First-principles data

LiGeSe₂ (space group No. 2) by HSE06 → calculated band gap Eg 2.06 eV; vs measured: band gap = 2.08 eV (UV-visible-NIR diffuse reflectance)
Ti₂GaN MAX phase by r2SCAN → calculated band gap Eg 0.00 eV
ordered AgGa₀.₅Al₀.₅S₂ (space group No. 82) by r2SCAN → calculated band gap Eg 2.04 eV
thortveitite-type Ca₂As₂O₇ by HSE06 → calculated band gap Eg 5.71 eV
In₂GeSe (space group No. 122) by HSE06 → calculated band gap Eg 0.49 eV
calcium-ferrite-type CaGa₂O₄ (space group No. 62) by HSE06 → calculated band gap Eg 5.08 eV
Y5Si3 (space group P63/mcm) by r2SCAN → calculated band gap Eg 0.00 eV; vs measured: band gap = 0 eV (a metal, no gap)
Mg₃Sn₂O₇ (space group No. 36) by HSE06 → calculated band gap Eg 4.24 eV
monoclinic ScOF by DD-RSH-CAM → calculated band gap Eg 8.44 eV
InNbO₃ (space group No. 227) by HSE06 → calculated band gap Eg 0.00 eV
La₁₀Si₈O₃ (space group No. 191) by r2SCAN → calculated band gap Eg 0.00 eV
CaZn₂P₂ (space group No. 164) by HSE06 → calculated band gap Eg 1.52 eV
Ba₃Sn₂P₄ (space group No. 14) by HSE06 → calculated band gap Eg 1.34 eV
TlIn2GaSe4 (space group I222) by G0W0 with spin-orbit coupling → calculated band gap Eg 1.01 eV
Sc₄SbTe₄ (space group No. 12) by r2SCAN+rVV10 → calculated band gap Eg 0.00 eV
W₂CuAl₅ (space group No. 123) by r2SCAN → calculated band gap Eg 0.00 eV
B3 AlAs by evGW0 → calculated band gap Eg 2.51 eV; vs measured: band gap = 2.15 eV (zincblende, 298 K)
anti-Ruddlesden–Popper Ca4As2O (space group I4/mmm) by HSE06 → calculated band gap Eg 1.94 eV
BaNi₂Si₂ (space group No. 63) by r2SCAN → calculated band gap Eg 0.00 eV
tetragonal TlInTe₂ (space group No. 140) by HSE06 → calculated band gap Eg 1.15 eV; vs measured: band gap = 0.86 eV (indirect)
Zr2CuGa3 (space group Cm) by r2SCAN → calculated band gap Eg 0.00 eV
In₂AlN₃ (space group No. 36) by HSE06 → calculated band gap Eg 1.78 eV
CdZnGe2P4 (space group I-4) by HSE06 → calculated band gap Eg 1.85 eV
double perovskite Ba2YSbO6 (space group Fm-3m), start: r²SCAN by GW (G0W0@r2SCAN) → calculated band gap Eg 6.34 eV